DFT results

Compound; Space group; System; Functional; Remark; Result; experiment
trigonal Bi2Cs2Ni2O7; #164; -; PBE+U; -; magnetic moment 0.00 μB/atom; -
hexagonal ordered Zr0.5Ti0.5As; #187; P-6m2 order with 27% unlike pairs; GGA-PBE; -; density of states within about 0.4 eV of the Fermi level 0.424 states/eV per atom; -
tetragonal AlHf2InO6; #123; -; MACE-MPA-0 (machine-learned potential); -; volume 14.1 Å³/atom; -
high quartz (silicon dioxide); -; +1% uniaxial strain along [0001]; GGA-PBE; doubtful; lowest optical phonon at the zone centre (negative if imaginary) -52.79 cm⁻¹; -
wurtzite mercuric telluride; #186; -; PBE+D3; -; "elastic constant C44 9.27 GPa; Poisson's ratio (Hill average) 0.374; longitudinal speed of sound in a polycrystal 2.638 km/s; transverse speed of sound in a polycrystal 1.182 km/s; elastic Debye temperature 120.7 K"; HgTe (F-43m): Poisson's ratio 0.35 (290 K, Hill average from single-crystal stiffnesses), longitudinal speed of sound 2.76 km/s (298 K), Debye temperature 141.5 K
TiO2; P6222; -; CHGNet 0.3.0 (machine-learned potential); -; volume 20.2 Å³/atom; TiO2 (P42/mnm): volume 10.38 Å³/atom (diffraction)
orthorhombic CdNaSb; #62; -2.4% biaxial strain in the (100) plane; BLYP; doubtful: the gap is so narrow that the bands may be crossed or inverted; calculated band gap 0.11 eV; -
Ge3Si; Cm; +2.25% shear strain between [001] and [010]; MACE-MPA-0 (machine-learned potential); -; "energy relative to the unstrained cell 1.974 meV/atom; shear stress 1.248 GPa"; -
layered LiNiO2; R-3m; -1.5% biaxial strain in the (0001) plane; PET-OMat-S (machine-learned potential); -; "energy relative to the unstrained cell 3.645 meV/atom; mean in-plane stress, positive in tension -4.567 GPa"; -
rock-salt GeS; Fm-3m; -; GGA-PBE; -; "shear modulus (Hill average) 49.42 GPa; Young's modulus (Hill average) 117.7 GPa; elastic constant C11 170.3 GPa; elastic constant C12 10.20 GPa; elastic constant C44 35.41 GPa"; -
Cu6GaBi; Pmm2; -; revTPSS; -; density of states within about 0.2 eV of the Fermi level 0.288 states/eV per atom; -
monoclinic BGa2InN4; #8; -; HSEsol; -; calculated smallest direct gap 2.251 eV; -
hexagonal Co3Ir; #187; -1% biaxial strain in the (0001) plane; GGA-PBEsol; -; magnetic moment 1.24 μB/atom; -
tetragonal InLi2LuO4; #119; on the lattice of Li2ScInO4; GGA-PBE; -; calculated smallest direct gap 2.664 eV; -
B20 iron monosilicide; -; -; GW (G0W0 from PBE); doubtful: the step to a band edge, which was taken from another method's bands, may not hold here; calculated band gap 0.20 eV; band gap 0.06 eV (electrical transport)
Au4In7Bi; Amm2; -; PET-OMat-S (machine-learned potential); -; lowest optical phonon at the zone centre (negative if imaginary) 28.73 cm⁻¹; -
Sc3GaN4; Pm-3m; -; PET-OMAD-S (machine-learned potential); -; "longitudinal speed of sound in a polycrystal 8.910 km/s; transverse speed of sound in a polycrystal 5.510 km/s; elastic Debye temperature 818.5 K"; -
rhombohedral LaSm; #166; -; GGA-PBEsol; -; "density of states within about 0.2 eV of the Fermi level 4.552 states/eV per atom; mean Fermi velocity 1.085 10⁵ m/s; spin polarisation near the Fermi level 70.68 %; largest spin moment on one atom 5.605 μB; energy relative to the P4/mmm structure -16.42 meV/atom"; -
cubic ZrO2; Fm-3m; -; GGA-PBEsol; -; calculated smallest direct gap 3.752 eV; ZrO2 (monoclinic, P21/c): smallest direct gap 5.3 eV (electron energy loss spectroscopy)
tetragonal vanadium mononitride (VN); #129; at 4 GPa; GGA-PBE; -; "lattice constant a 2.868 Å; lattice constant c 4.203 Å; density 6.241 g/cm³; mean distance to the nearest neighbour 2.037 Å; shortest distance from N to its first shell of neighbours 2.037 Å; longest distance from N to its first shell of neighbours 2.156 Å"; VN (rock-salt (B1), Fm-3m) at ambient pressure: density 6.13 g/cm³ (theoretical density from lattice constant)
trigonal platinum ditelluride (PtTe2); #164; -; PBE+D3(BJ); -; formation energy -0.40 eV/atom; formation enthalpy -81 kJ/mol, or -0.28 eV/atom (powder, 298.15 K, calorimetry)
CaMgSi; Pnma; +0.8% uniaxial strain along [001]; PET-OMat-S+D3(BJ) (machine-learned potential); without LO-TO splitting; highest zone-center phonon 304 cm-1; -
trigonal AlInN3Sc; #156; -; BLYP; -; hole mass (harmonic mean over directions) 0.776 m_e; -
monoclinic GeN2OSi; #9; +1.5% biaxial strain in the (100) plane, other dimensions held; PBE0@PBE; -; calculated band gap 5.69 eV; -